Computed values

formula & space group & system & observed & theory & V/N [Å³/atom] \\
\hline
TiTaNbN3 & Pmm2 & - & - & DFT (PBEsol) & 10.3 \\
TaW2 & Fmmm & +1.5% biaxial strain in the (001) plane & - & EAM (force field) & 16.7 \\
PtS$_{2}$ & P$\bar{3}$m1, No. 164 & - & volume 18.26 Å³/atom (diffraction) & PBE+D3(BJ) & 17.3 \\
CsCl-type TaW & - & - & - & DFT (PBE) & 17.1 \\